DFT results

## InAlNAs (No. 160), using the InGaNAs cell parameters
MS2 results
mean density of states in a window of roughly ±0.2 eV centred on EF: 0.306 states/eV per atom

## ScTaO4 (No. 119)
LDA results
effective mass of electrons: 0.46 m₀

## La2RuAlO6 (No. 123)
PBEsol results
volume per atom: 11.4 A^3/atom

## tetragonal rutile SnO2, uniaxial strain ε = +3% along [001]
r2SCAN results
volume per atom: 12.3 A^3/atom
lab value: unstrained SnO2 (P42/mnm): volume = 11.92 Å³/atom (diffraction)

## GaAlAs2 (Cm), Cm order
PBEsol results
remark: doubtful: it includes the strain energy of another functional's geometry
formation energy from the elements: -0.36 eV/atom

## Co4HfZrSi4 (Cmmm)
PBE results
distance from Zr to its farthest first-shell neighbor: 3.049 angstrom

## MoSnS4 (No. 187)
HSE03 results
calculated minimum vertical band gap: 1.327 eV

## WAg (No. 65)
PBE results
remark: doubtful: it includes the strain energy of another functional's geometry
formation energy from the elements: 0.68 eV/atom

## CsRbH2 (R-3m)
HSE06@PBE results
calculated minimum vertical band gap: 3.485 eV

## wurtzite BAs (P63mc), -2% biaxial strain in the (0001) plane
PBE results
remark: without LO-TO splitting
ω_max(Γ): 711 1/cm
lab value: unstrained BAs (zinc blende, F-43m): highest zone-centre phonon = 697.7 cm⁻¹ (single crystal, Raman spectroscopy)

## CoNi2Cu2 (No. 160)
EAM (force field) results
bulk modulus B0: 147 GPa

## Sc2GaAlO6 (No. 187), uniaxial strain ε = +1.2% along [11-20]
PBEsol results
lattice constant c: 11.56 angstrom
density: 4.391 g/cm³
average nearest-neighbour interatomic distance: 1.936 angstrom
minimum first-shell distance around Al: 1.853 angstrom
distance from Al to its farthest first-shell neighbor: 1.889 angstrom
strain averaged over the two transverse directions: -0.404 %

## EuTlSSe (No. 160)
PBE results
density: 6.681 g/cm³
average nearest-neighbour interatomic distance: 2.973 angstrom
lattice constant a: 4.250 angstrom
lattice constant c: 22.28 angstrom
average distance from the Eu site to its 6 nearest neighbors: 2.904 angstrom

## NaCl (Fm-3m), on the lattice of NaBr
GW (G₀W₀@PBE) results
calculated bandgap energy: 7.50 eV
lab value: unstrained NaCl (NaCl structure, Fm-3m): band gap = 8.6 eV

## Cu2CdWO4 (No. 107), under an applied pressure of 4 GPa
PBEsol results
volume per atom: 14.5 A^3/atom

## rhombohedral BaTiO3 (No. 160), uniaxial strain ε = +1.5% along [0001]
PBEsol results
strain averaged over the two transverse directions: -0.169 %